Simulation summary

PET-OMat-S (machine-learned potential) gives LaLu4AgS8 (R3m) a lowest optical phonon at the zone centre (negative if imaginary) of 41.40 cm⁻¹. r²SCAN gives LiAgSc2S4 (I-4) a hole mass (harmonic mean over directions) of 2.038 m_e. rVV10 predicts that BaGe2P2 (C2/m) has a calculated band gap of 0.0 eV. PBEsol+SOC gives V3MoS5Se3 (P3m1) a net moment of 0.2 μB per atom. r²SCAN predicts that SrZn3Ag2 (P6/mmm) (on the lattice of SrAu3Ag2) has a mean distance to the nearest neighbour of 2.897 Å and a mean distance from the Zn site to its 8 nearest neighbours of 2.829 Å. r²SCAN predicts that IrRhPt10 (I4/mmm) (under biaxial strain of +3% in the (001) plane, other dimensions fixed) has a density of states within about 0.4 eV of the Fermi level of 1.527 states/eV per atom, an energy relative to the unstrained cell of 46.36 meV/atom and a mean in-plane stress, positive in tension of 14.90 GPa. HSE12 predicts that HfNi6Al (P-6m2) has a calculated band gap of 0.0 eV. HISS gives TiGeO4 (I-4m2) (-3.6% biaxial strain in the (110) plane) a volume of 10 Å³ per atom. r²SCAN predicts that Cu2GeSe3 (copper germanium selenide) (Cc) has a volume of 22 Å³ per atom. When it is measured, the volume is 21.48 Å³/atom (293 K, diffraction). r²SCAN gives α-cristobalite GeO2 (P41212) (-1.5% biaxial strain in the (100) plane, other dimensions held) (remark: without LO-TO splitting) a top optical phonon of 946 cm⁻¹. Measurements on unstrained GeO2 (rutile-type, P42/mnm) find a highest zone-centre phonon of 873 cm⁻¹ (300 K, micro-Raman spectroscopy). r²SCAN predicts that Au3Zn2Al (Cmmm) (pressure: 10 GPa) has a volume of 15 Å³ per atom. HISS predicts that LaPtIn3 (I4mm) (under biaxial strain of +2% in the (001) plane, other dimensions fixed) has a density of states within about 0.2 eV of the Fermi level of 0.377 states/eV per atom, an energy relative to the unstrained cell of 9.365 meV/atom and a mean in-plane stress, positive in tension of 2.878 GPa. mBEEF gives Cs2Sr2PAs (P4mm) a volume of 41 Å³ per atom. HSE gives InTaO4 (indium tantalate) (Cmmm) (using the GaTaO4 cell parameters) a mean distance to the nearest neighbour of 1.934 Å and a mean distance from the In site to its 6 nearest neighbours of 2.047 Å. SCAN+rVV10 predicts that Ti3MoSi2Ge2 (Pmm2) has a calculated band gap of 0.0 eV. GGA-PBEsol predicts that ordered BaTe0.25Se0.75 (R-3m) has a calculated band gap of 1.5 eV.